[r2SCAN+rVV10] WCoPb2O6 [C2/m]: volume = 12.6 Å³/atom
[vdW-DF-cx] scheelite-type MoBaO4 [I41/a]: computed band gap = 4.03 eV [experimental value: band gap = 4.43 eV (Urbach fit of absorption edge)]
[r2SCAN] InAlN2 [P1], no spin: density = 5.53 g/cm³, cohesive energy = 4.71 eV/atom
[DD-RSH-CAM, as a correction to r2SCAN+rVV10] Cd3HgSe4 (1 1 0) surface [P-43m]: ionisation energy by DD-RSH-CAM = 6.33 eV, electron affinity by DD-RSH-CAM = 4.83 eV
[r2SCAN] HfK2O3 [P63/mcm]: volume = 15.1 Å³/atom
[r2SCAN+rVV10] SnCdK2O4 [C2]: magnetic moment = 0.00 μB/atom
[r2SCAN] AlW2 [I4/mcm], NSP calculation: computed band gap = 0.00 eV
[r2SCAN] Ru6Nb7B8 (10-10) surface [P6/m]: adsorption energy of whole H2O in r2SCAN = -1.02 eV